compound  space group  case  method  remark  result  measured
CuIn2PSe2  I-4m2  temperature: 300  Boltzmann equation in the hybrid HSE06  -  average κL at 300 K (HSE06, BTE) 7.92 W m-1 K-1; min. principal κL (300 K, BTE, HSE06) 6.21 W m-1 K-1; anisotropy factor κ_lat(max)/κ_lat(min) at T = 300 K from the BTE with the HSE06 hybrid functional 1.41; mean phonon Γ/ω (HSE06, 300 K) 2.5 %; HSE06 BTE fraction of phonon thermal conductivity arising from intermode tunneling at 300 K 1.03 %  -
CaAs2O6  P-31m  temperature: 300  Boltzmann equation in the hybrid HSE06  -  average κL at 300 K (HSE06, BTE) 17.97 W m-1 K-1; smallest principal value of the lattice thermal conductivity tensor at 300 K (HSE06) 7.52 W m-1 K-1; maximum-to-minimum directional phonon thermal conductivity ratio at 300 K from HSE06 3.1; mean phonon Γ/ω (HSE06, 300 K) 0.8 %; HSE06 BTE fraction of phonon thermal conductivity arising from intermode tunneling at 300 K 1.81 %  -
Lu2O3  R-3c  temperature: 300  Boltzmann equation in the hybrid HSE06  -  average κL at 300 K (HSE06, BTE) 14.75 W m-1 K-1; min. principal κL (300 K, BTE, HSE06) 14.45 W m-1 K-1; anisotropy factor κ_lat(max)/κ_lat(min) at T = 300 K from the BTE with the HSE06 hybrid functional 1.03; average phonon broadening relative to mode frequency at 300 K from the BTE with the HSE06 hybrid functional 1.77 %; HSE06 BTE fraction of phonon thermal conductivity arising from intermode tunneling at 300 K 1.87 %  Lu2O3 (bixbyite, Ia-3): thermal conductivity = 12.6 W/(m K)
YNiSb  F-43m  temperature: 300  Boltzmann equation in the hybrid HSE06  -  average κL at 300 K (HSE06, BTE) 10.01 W m-1 K-1; min. principal κL (300 K, BTE, HSE06) 10.01 W m-1 K-1; anisotropy factor κ_lat(max)/κ_lat(min) at T = 300 K from the BTE with the HSE06 hybrid functional 1.00; average phonon broadening relative to mode frequency at 300 K from the BTE with the HSE06 hybrid functional 0.67 %; HSE06 BTE fraction of phonon thermal conductivity arising from intermode tunneling at 300 K 0.79 %  thermal conductivity = 2.3 W/(m K) (300 K, lattice part)
β-GaN  -  temperature: 300, grain: 2  Boltzmann equation in the hybrid HSE06  -  average κL at 300 K (HSE06, BTE) 226.42 W m-1 K-1; min. principal κL (300 K, BTE, HSE06) 226.42 W m-1 K-1; anisotropy factor κ_lat(max)/κ_lat(min) at T = 300 K from the BTE with the HSE06 hybrid functional 1.00; average phonon broadening relative to mode frequency at 300 K from the BTE with the HSE06 hybrid functional 0.16 %; HSE06 BTE fraction of phonon thermal conductivity arising from intermode tunneling at 300 K 0.59 %; κl,avg (grain size 2 nm, 300 K, BTE/HSE06) 3.34 W m-1 K-1  GaN (hexagonal, P63mc): thermal conductivity = 210 W/(m K)
IrSbTe  P213  temperature: 300, grain: 50  Boltzmann equation in the hybrid HSE06  -  average κL at 300 K (HSE06, BTE) 22.46 W m-1 K-1; min. principal κL (300 K, BTE, HSE06) 22.46 W m-1 K-1; anisotropy factor κ_lat(max)/κ_lat(min) at T = 300 K from the BTE with the HSE06 hybrid functional 1.00; average phonon broadening relative to mode frequency at 300 K from the BTE with the HSE06 hybrid functional 0.15 %; HSE06 BTE fraction of phonon thermal conductivity arising from intermode tunneling at 300 K 0.32 %; orientation-averaged phonon thermal conductivity at 300 K for a crystallite size of 50 nm, calculated with the HSE06 hybrid functional 7.7 W m-1 K-1  -
scheelite-type SrMoO4  I41/a  temperature: 300  Boltzmann equation in the hybrid HSE06  -  average κL at 300 K (HSE06, BTE) 3.04 W m-1 K-1; min. principal κL (300 K, BTE, HSE06) 2.75 W m-1 K-1; anisotropy factor κ_lat(max)/κ_lat(min) at T = 300 K from the BTE with the HSE06 hybrid functional 1.16; average phonon broadening relative to mode frequency at 300 K from the BTE with the HSE06 hybrid functional 2.26 %; HSE06 BTE fraction of phonon thermal conductivity arising from intermode tunneling at 300 K 9.43 %  thermal conductivity = 4.2 W/(m K) (tetragonal, single crystal, along c, 300 K)
chernovite (YAsO4)  -  temperature: 300  Boltzmann equation in the hybrid HSE06  -  average κL at 300 K (HSE06, BTE) 12.41 W m-1 K-1; min. principal κL (300 K, BTE, HSE06) 10.25 W m-1 K-1; anisotropy factor κ_lat(max)/κ_lat(min) at T = 300 K from the BTE with the HSE06 hybrid functional 1.63; average phonon broadening relative to mode frequency at 300 K from the BTE with the HSE06 hybrid functional 1.23 %; HSE06 BTE fraction of phonon thermal conductivity arising from intermode tunneling at 300 K 3.40 %  -
zeta-V2O5  C2/m  temperature: 300  Boltzmann equation in the hybrid HSE06  -  average κL at 300 K (HSE06, BTE) 4.00 W m-1 K-1; smallest principal value of the lattice thermal conductivity tensor at 300 K (HSE06) 1.88 W m-1 K-1; maximum-to-minimum directional phonon thermal conductivity ratio at 300 K from HSE06 3.4; mean phonon Γ/ω (HSE06, 300 K) 3.2 %; HSE06 BTE fraction of phonon thermal conductivity arising from intermode tunneling at 300 K 13.90 %  V2O5 (Pmmn): thermal conductivity = 4.4 W/(m K) (298 K)
Sr3WO6  P21/c  temperature: 300  Boltzmann equation in the hybrid HSE06  -  average κL at 300 K (HSE06, BTE) 1.17 W m-1 K-1; min. principal κL (300 K, BTE, HSE06) 1.11 W m-1 K-1; anisotropy factor κ_lat(max)/κ_lat(min) at T = 300 K from the BTE with the HSE06 hybrid functional 1.10; average phonon broadening relative to mode frequency at 300 K from the BTE with the HSE06 hybrid functional 4.86 %; HSE06 BTE fraction of phonon thermal conductivity arising from intermode tunneling at 300 K 47.32 %  -
MgSi2P2Cl2  R-3m  temperature: 300  Boltzmann equation in the hybrid HSE06+D3  -  average κL at 300 K (HSE06, BTE) 26.54 W m-1 K-1; min. principal κL (300 K, BTE, HSE06) 1.60 W m-1 K-1; anisotropy factor κ_lat(max)/κ_lat(min) at T = 300 K from the BTE with the HSE06 hybrid functional 24.42; average phonon broadening relative to mode frequency at 300 K from the BTE with the HSE06 hybrid functional 1.10 %; HSE06 BTE fraction of phonon thermal conductivity arising from intermode tunneling at 300 K 0.00 %  -
NiPtO3  R3c  temperature: 300  Boltzmann equation in the hybrid HSE06  without scattering by spins  average κL at 300 K (HSE06, BTE) 44.54 W m-1 K-1; min. principal κL (300 K, BTE, HSE06) 42.89 W m-1 K-1; anisotropy factor κ_lat(max)/κ_lat(min) at T = 300 K from the BTE with the HSE06 hybrid functional 1.12  -
GaAl3As4  P-43m  temperature: 300  Boltzmann equation in the hybrid HSE06  -  average κL at 300 K (HSE06, BTE) 49.11 W m-1 K-1; min. principal κL (300 K, BTE, HSE06) 49.11 W m-1 K-1; anisotropy factor κ_lat(max)/κ_lat(min) at T = 300 K from the BTE with the HSE06 hybrid functional 1.00; average phonon broadening relative to mode frequency at 300 K from the BTE with the HSE06 hybrid functional 0.29 %; HSE06 BTE fraction of phonon thermal conductivity arising from intermode tunneling at 300 K 0.55 %  -
MoOF3  Imm2  temperature: 300  Boltzmann equation in the hybrid HSE06+D3  without scattering by spins  average κL at 300 K (HSE06, BTE) 3.24 W m-1 K-1; min. principal κL (300 K, BTE, HSE06) 1.59 W m-1 K-1; anisotropy factor κ_lat(max)/κ_lat(min) at T = 300 K from the BTE with the HSE06 hybrid functional 4.13  -
ZrTiRu4Ge2  P4/mmm  temperature: 300  Boltzmann equation in the hybrid HSE06  -  average κL at 300 K (HSE06, BTE) 22.00 W m-1 K-1; min. principal κL (300 K, BTE, HSE06) 21.55 W m-1 K-1; anisotropy factor κ_lat(max)/κ_lat(min) at T = 300 K from the BTE with the HSE06 hybrid functional 1.03; average phonon broadening relative to mode frequency at 300 K from the BTE with the HSE06 hybrid functional 0.30 %; HSE06 BTE fraction of phonon thermal conductivity arising from intermode tunneling at 300 K 1.00 %  -
ZnBeS2  I-42d  temperature: 300  Boltzmann equation in the hybrid HSE06  -  average κL at 300 K (HSE06, BTE) 21.19 W m-1 K-1; min. principal κL (300 K, BTE, HSE06) 20.92 W m-1 K-1; anisotropy factor κ_lat(max)/κ_lat(min) at T = 300 K from the BTE with the HSE06 hybrid functional 1.02; average phonon broadening relative to mode frequency at 300 K from the BTE with the HSE06 hybrid functional 0.60 %; HSE06 BTE fraction of phonon thermal conductivity arising from intermode tunneling at 300 K 1.00 %  -
Ba2LaGaO5  P21/c  temperature: 300  Boltzmann equation in the hybrid HSE06  -  average κL at 300 K (HSE06, BTE) 1.26 W m-1 K-1; min. principal κL (300 K, BTE, HSE06) 1.18 W m-1 K-1; anisotropy factor κ_lat(max)/κ_lat(min) at T = 300 K from the BTE with the HSE06 hybrid functional 1.11; mean phonon Γ/ω (HSE06, 300 K) 4.5 %; HSE06 BTE fraction of phonon thermal conductivity arising from intermode tunneling at 300 K 35.85 %  -
Pd2Al2O7  C2/m  temperature: 300  Boltzmann equation in the hybrid HSE06  -  average κL at 300 K (HSE06, BTE) 36.97 W m-1 K-1; smallest principal value of the lattice thermal conductivity tensor at 300 K (HSE06) 7.08 W m-1 K-1; maximum-to-minimum directional phonon thermal conductivity ratio at 300 K from HSE06 11.2; mean phonon Γ/ω (HSE06, 300 K) 0.6 %; HSE06 BTE fraction of phonon thermal conductivity arising from intermode tunneling at 300 K 1.19 %  -
CuZn2Te2I  P3m1  temperature: 300  Boltzmann equation in the hybrid HSE06  -  average κL at 300 K (HSE06, BTE) 3.28 W m-1 K-1; min. principal κL (300 K, BTE, HSE06) 2.68 W m-1 K-1; anisotropy factor κ_lat(max)/κ_lat(min) at T = 300 K from the BTE with the HSE06 hybrid functional 1.33; mean phonon Γ/ω (HSE06, 300 K) 4.0 %; HSE06 BTE fraction of phonon thermal conductivity arising from intermode tunneling at 300 K 2.81 %  -
LiBiTe2O8  C2/c  temperature: 300  Boltzmann equation in the hybrid HSE06  -  average κL at 300 K (HSE06, BTE) 2.50 W m-1 K-1; smallest principal value of the lattice thermal conductivity tensor at 300 K (HSE06) 0.83 W m-1 K-1; maximum-to-minimum directional phonon thermal conductivity ratio at 300 K from HSE06 4.7; mean phonon Γ/ω (HSE06, 300 K) 4.9 %; HSE06 BTE fraction of phonon thermal conductivity arising from intermode tunneling at 300 K 19.02 %  -
LiTaO2  P63/mmc  temperature: 300, grain: 20  Boltzmann equation in the hybrid HSE06  -  average κL at 300 K (HSE06, BTE) 23.35 W m-1 K-1; min. principal κL (300 K, BTE, HSE06) 5.94 W m-1 K-1; anisotropy factor κ_lat(max)/κ_lat(min) at T = 300 K from the BTE with the HSE06 hybrid functional 5.39; average phonon broadening relative to mode frequency at 300 K from the BTE with the HSE06 hybrid functional 2.04 %; HSE06 BTE fraction of phonon thermal conductivity arising from intermode tunneling at 300 K 0.52 %; orientation-averaged phonon thermal conductivity at 300 K for a crystallite size of 20 nm, calculated with the HSE06 hybrid functional 8.8 W m-1 K-1  -
K2Cu3(SeO3)4  P-1  temperature: 300  Boltzmann equation in the hybrid HSE06  without scattering by spins  average κL at 300 K (HSE06, BTE) 0.74 W m-1 K-1; min. principal κL (300 K, BTE, HSE06) 0.42 W m-1 K-1; anisotropy factor κ_lat(max)/κ_lat(min) at T = 300 K from the BTE with the HSE06 hybrid functional 2.60  -
delafossite LaCuO2  R-3m  temperature: 300, grain: 50  Boltzmann equation in the hybrid HSE06  -  average κL at 300 K (HSE06, BTE) 18.05 W m-1 K-1; min. principal κL (300 K, BTE, HSE06) 14.41 W m-1 K-1; anisotropy factor κ_lat(max)/κ_lat(min) at T = 300 K from the BTE with the HSE06 hybrid functional 1.76; average phonon broadening relative to mode frequency at 300 K from the BTE with the HSE06 hybrid functional 2.61 %; HSE06 BTE fraction of phonon thermal conductivity arising from intermode tunneling at 300 K 0.89 %; κl,avg (grain size 50 nm, 300 K, BTE/HSE06) 5.71 W m-1 K-1  -
PtVO4  C2/m  temperature: 300  Boltzmann equation in the hybrid HSE06  without scattering by spins  average κL at 300 K (HSE06, BTE) 34.01 W m-1 K-1; smallest principal value of the lattice thermal conductivity tensor at 300 K (HSE06) 13.54 W m-1 K-1; maximum-to-minimum directional phonon thermal conductivity ratio at 300 K from HSE06 4.7  -
AgInMo2O8  P2/c  temperature: 300  Boltzmann equation in the hybrid HSE06  -  average κL at 300 K (HSE06, BTE) 1.48 W m-1 K-1; min. principal κL (300 K, BTE, HSE06) 0.95 W m-1 K-1; anisotropy factor κ_lat(max)/κ_lat(min) at T = 300 K from the BTE with the HSE06 hybrid functional 2.48; average phonon broadening relative to mode frequency at 300 K from the BTE with the HSE06 hybrid functional 3.30 %; HSE06 BTE fraction of phonon thermal conductivity arising from intermode tunneling at 300 K 25.93 %  -
HoOCl  P4/nmm  temperature: 300  Boltzmann equation in the hybrid HSE06  -  average κL at 300 K (HSE06, BTE) 3.69 W m-1 K-1; smallest principal value of the lattice thermal conductivity tensor at 300 K (HSE06) 1.02 W m-1 K-1; maximum-to-minimum directional phonon thermal conductivity ratio at 300 K from HSE06 4.9; mean phonon Γ/ω (HSE06, 300 K) 3.9 %; HSE06 BTE fraction of phonon thermal conductivity arising from intermode tunneling at 300 K 5.32 %  -
GeSi7O16  Cmmm  temperature: 300  Boltzmann equation in the hybrid HSE06  -  average κL at 300 K (HSE06, BTE) 50.30 W m-1 K-1; min. principal κL (300 K, BTE, HSE06) 34.59 W m-1 K-1; anisotropy factor κ_lat(max)/κ_lat(min) at T = 300 K from the BTE with the HSE06 hybrid functional 2.30; average phonon broadening relative to mode frequency at 300 K from the BTE with the HSE06 hybrid functional 0.53 %  -
RbCu3O2  C2/m  temperature: 300  Boltzmann equation in the hybrid HSE06  -  average κL at 300 K (HSE06, BTE) 0.78 W m-1 K-1; min. principal κL (300 K, BTE, HSE06) 0.55 W m-1 K-1; anisotropy factor κ_lat(max)/κ_lat(min) at T = 300 K from the BTE with the HSE06 hybrid functional 2.11; average phonon broadening relative to mode frequency at 300 K from the BTE with the HSE06 hybrid functional 2.99 %; HSE06 BTE fraction of phonon thermal conductivity arising from intermode tunneling at 300 K 17.35 %  -
LuV(BO3)2  R-3  temperature: 300, grain: 50  Boltzmann equation in the hybrid HSE06  without scattering by spins  average κL at 300 K (HSE06, BTE) 10.63 W m-1 K-1; min. principal κL (300 K, BTE, HSE06) 9.51 W m-1 K-1; anisotropy factor κ_lat(max)/κ_lat(min) at T = 300 K from the BTE with the HSE06 hybrid functional 1.18; orientation-averaged phonon thermal conductivity at 300 K for a crystallite size of 50 nm, calculated with the HSE06 hybrid functional 4.9 W m-1 K-1  -
Be3V2O8  C2  temperature: 300  Boltzmann equation in the hybrid HSE06  -  average κL at 300 K (HSE06, BTE) 10.56 W m-1 K-1; smallest principal value of the lattice thermal conductivity tensor at 300 K (HSE06) 8.40 W m-1 K-1; anisotropy factor κ_lat(max)/κ_lat(min) at T = 300 K from the BTE with the HSE06 hybrid functional 1.68; average phonon broadening relative to mode frequency at 300 K from the BTE with the HSE06 hybrid functional 1.44 %; HSE06 BTE fraction of phonon thermal conductivity arising from intermode tunneling at 300 K 3.07 %  -
PdPtS2  Pmmm  temperature: 300  Boltzmann equation in the hybrid HSE06  -  average κL at 300 K (HSE06, BTE) 65.25 W m-1 K-1; min. principal κL (300 K, BTE, HSE06) 51.65 W m-1 K-1; anisotropy factor κ_lat(max)/κ_lat(min) at T = 300 K from the BTE with the HSE06 hybrid functional 1.72; average phonon broadening relative to mode frequency at 300 K from the BTE with the HSE06 hybrid functional 0.20 %; HSE06 BTE fraction of phonon thermal conductivity arising from intermode tunneling at 300 K 0.00 %  -
MgAlPS  P3m1  temperature: 300  Boltzmann equation in the hybrid HSE06  -  average κL at 300 K (HSE06, BTE) 40.19 W m-1 K-1; smallest principal value of the lattice thermal conductivity tensor at 300 K (HSE06) 31.0 W m-1 K-1; anisotropy factor κ_lat(max)/κ_lat(min) at T = 300 K from the BTE with the HSE06 hybrid functional 1.46; average phonon broadening relative to mode frequency at 300 K from the BTE with the HSE06 hybrid functional 0.50 %; HSE06 BTE fraction of phonon thermal conductivity arising from intermode tunneling at 300 K 0.14 %  -